First-principles data

At the WC level, RuFe₂Pd (#123) (remark: not the ground state) shows a magnetization M of 1.67 μB/atom.
According to r²SCAN+rVV10, Sr₂TiSnO₆ (#123) has a theoretical bandgap energy of 2.23 eV.
At the DFT-PBE level, Co₅Cu (#187) (+1.5% biaxial strain in the (0001) plane) shows a magnetization M of 1.33 μB/atom.
According to PBEsol+U, BaFe₂P₂Cl₂ (#12) (remark: doubtful) has a density of states N(E) averaged over approximately EF ± 0.2 eV of 0.377 states/eV per atom and a spin polarisation in the vicinity of the Fermi level of 20.95 %.
At the DFT-PBE level, CuAlCr₄S₈ (#216) shows a mean atomic volume of 17.7 A^3/atom.
According to DFT (LDA), ZrSiC₂ (#160) has a harmonic average of the effective mass of holes over crystal directions of 0.726 m_0.
According to HSEsol, K3Cu3As2 (R-3m) (+3% biaxial strain in the (0001) plane, other dimensions held) has a theoretical bandgap energy of 2.06 eV.
At the PW91 level, Pd₃AuSn₂ (#164) (-2% uniaxial strain along [1-100]) shows a density of states N(E) averaged over approximately EF ± 0.2 eV of 0.321 states/eV per atom, a strain-induced change in total energy of 1.683 meV per atom and a tension-positive uniaxial stress of -1.561 GPa.
At the DFT-PBEsol level, K2TaNbO6 (Pmm2) shows a theoretical minimum vertical band gap of 1.974 eV.
According to DFT-PBEsol, Hf₂NbVO₈ (#35) (-2% uniaxial strain along [100]) has a magnetization M of 0.17 μB/atom.
At the GLLB-SC level, Bi₂O₃ (bismuth sesquioxide) (#227) shows an electron effective mass of 0.62 m_0.
According to DFT-PBE, CaCdZn6S8 (P-42m) has a ρ of 3.760 g/cm³, an average nearest-neighbor distance of 2.408 Å, a length of lattice vector a of 5.612 Å, a unit-cell edge length c of 11.24 Å and a mean Ca-site bond distance (CN = 4) of 2.651 Å.
According to GFN1-xTB (tight binding), SnGe (#12) (+1.5% biaxial strain in the (001) plane) has a mean atomic volume of 20.2 A^3/atom.
According to rVV10, VNbS₄ (#187) has a bulk modulus B of 50 GPa.
At the DFT-PBE level, TiGe₂ (titanium digermanide) (#139) shows a mean atomic volume of 16.4 A^3/atom. In the lab, TiGe2 (Fddd) shows a volume of 15.97 Å³/atom (diffraction).
At the EAM (force field) level, CuNi₃ (#221) shows a mean atomic volume of 11.1 A^3/atom.
According to DFT-PBE, Ni₃GaSn (#166) has a magnetization M of 0.00 μB/atom.
According to PBE+D3(BJ), CdMg₄STe₄ (#44) (remark: doubtful: it includes the strain energy of another functional's geometry) has a ΔHf of -0.79 eV/atom.
According to DFT-PBEsol, Ge₅S₂Se₃ (#12) has a mean atomic volume of 20.5 A^3/atom.
At the GW (G₀W₀@PBE) level, YNbO₄ (yttrium orthoniobate) (#4) (-1.6% biaxial strain in the (100) plane) shows a theoretical minimum vertical band gap of 4.013 eV. When unstrained YNbO4 (C2/c) is measured, the optical gap is 4.3 eV (luminescence excitation spectrum).
At the PET-OMat-S (machine-learned potential) level, CSi₅ (#44) (at 2 GPa) shows a mean atomic volume of 16.2 A^3/atom.
At the HSE06@PBE level, HfSnGe₄Si₂O₁₆ (#12) shows a theoretical bandgap energy of 4.02 eV.
At the DFT-PBE level, RhCo2Pt3 (P4/mmm) shows a magnetization M of 0.80 μB/atom.
At the DFT-PBE level, HfTiO₄ (hafnium titanate) (#59) (at 15 GPa) (remark: doubtful) shows a harmonic average of the effective mass of holes over crystal directions of 1.086 m_0.